First-principles data

According to r²SCAN, Te₂SeSO₈ in Cm, no. 8 has a volume of 15.4 A^3/atom.

At the GGA-PBEsol level, In₃Al₃Sb₂As₄ in P3m1, no. 156 (P = 2 GPa) shows a volume of 26.6 A^3/atom.

According to r2SCAN+D3(BJ), WSSe in P-3m1, no. 164 (-2.4% (0001) biaxial strain) has a volume of 18.5 A^3/atom.

According to r²SCAN, PtCo3Al4 in P4/mmm has a volume of 12.1 A^3/atom.

According to r²SCAN, Mg4LaY in F-43m (-4.5% biaxial strain in the (110) plane) has a volume of 25.6 A^3/atom.

At the SevenNet-0 (machine-learned potential) level, LaAlIn₂O₆ in R-3, no. 148 shows a volume of 14.2 A^3/atom.

At the r²SCAN level, TaCr₂N in Cmmm, no. 65 shows a volume of 11.6 A^3/atom.

At the r²SCAN level, SrRuP in P4/nmm shows a volume of 24.5 A^3/atom.

At the rVV10 level, HfZrSe₃Te in P3m1, no. 156 shows a volume of 27.2 A^3/atom.

At the GGA-PBEsol level, Li4BaSb2 in R-3m shows a volume of 23.9 A^3/atom.

At the MACE-MPA-0 (machine-learned potential) level, NiTa₂O₆ in P4₂/mnm, no. 136 shows a volume of 11.7 A^3/atom. When it is measured, the volume is 11.33 Å³/atom (diffraction).

At the DFT-LDA level, FeSi2 in Fm-3m (+3.6% biaxial strain in the (001) plane) shows a volume of 12.9 A^3/atom. Experiment gives unstrained FeSi2 (P4/mmm) a volume of 12.88 Å³/atom (diffraction).

According to SevenNet-l3i5 (machine-learned potential), KLiTa₂O₆ in Fm-3m, no. 225 has a volume of 12.8 A^3/atom.

At the revTPSS level, Ti2TaNbGe2 in P-4m2 shows a volume of 16.8 A^3/atom.

At the r²SCAN level, Sc6Sn2O in P-3m1 shows a volume of 19.8 A^3/atom.

According to SevenNet-l3i5 (machine-learned potential), pyrochlore Lu₂Hf₂O₇ in Fd-3m, no. 227 has a volume of 12.7 A^3/atom.

According to GGA-PBEsol, In₂BP₃ in I-4m2, no. 119 has a volume of 20.1 A^3/atom.

According to HISS+SOC, In3GaAs3Sb in Pm (-0.75% uniaxial strain along [001]) has a volume of 27.8 A^3/atom.

According to HSE, Mg₅Zn in P-6m2, no. 187 has a volume of 21.5 A^3/atom.

According to HSE, Mo₂CuAl₉ in P312, no. 149 has a volume of 14.9 A^3/atom.

According to r2SCAN+rVV10, CdS in P3221 (remark: doubtful) has a volume of 20.0 A^3/atom. Experiment gives CdS (F-43m) a volume of 24.81 Å³/atom (diffraction).

According to HISS, Hf₂WAg in P4/mmm, no. 123 has a volume of 19.3 A^3/atom.

According to MACE-MPA-0 (machine-learned potential), CsC₂O₂ in C2/m, no. 12 (-2.4% [010] uniaxial strain) has a volume of 20.0 A^3/atom.

At the LAK level, MoAlN₂ in P3m1, no. 156 shows a volume of 11.4 A^3/atom.

According to GGA-PBEsol, GaN (-2.4% [1-100] uniaxial strain) has a volume of 11.2 A^3/atom. Experimentally, unstrained GaN (P63mc) has a volume of 11.52 Å³/atom (diffraction).

At the optB88-vdW level, tetragonal VIr shows a volume of 13.9 A^3/atom. Experimentally, it has a volume of 13.79 Å³/atom (diffraction).

According to PET-OMAD-S (machine-learned potential), LuAuGe in P6₃mc, no. 186 (+1% [1-100] uniaxial strain) has a volume of 19.5 A^3/atom. As measured, unstrained LuAuGe (P63mc) has a volume of 19.68 Å³/atom (diffraction).

According to PET-OMat-S (machine-learned potential), SiGeO₄ in I-4, no. 82 (1:1 superlattice) has a volume of 15.9 A^3/atom.

According to BEEF-vdW, Sc₃Al₂N₅ in R-3m, no. 166 has a volume of 10.3 A^3/atom.

At the PET-OMat-S+D3(BJ) (machine-learned potential) level, MgCdZn₃S₅ in R3m, no. 160 shows a volume of 21.1 A^3/atom.

At the PBEsol+U level, Gd2Ni2GeSi in P-6m2 shows a volume of 18.2 A^3/atom.

At the PET-OMAD-S (machine-learned potential) level, GaSb₂BAs₄ in P3m1, no. 156 shows a volume of 24.1 A^3/atom.